We ran PBE+U on Gd2Ru3Si5 (space group Ibam) and found that its net spin moment is 0.0 μB per atom.
Experimentally, Fe3Sn (P63/mmc) has a saturation moment per atom of 1.7 μB (single crystal, 2 K, SQUID magnetometry). When D019 Fe₃Sn (spin-polarized, FM) is calculated with PBE, the net spin moment is 1.7 μB per atom.
We ran PBEsol on MnCoPd3Ni3 (space group P-4m2) and found that its net spin moment is 1.1 μB per atom.
In the lab, unstrained Mn2Sb (P4/nmm) shows a saturation moment per atom of 0.624 μB. When Cu2Sb-type Mn₂Sb ((001) in-plane biaxial strain of -1.6%) is calculated with PBE, the net spin moment is 0.0 μB per atom.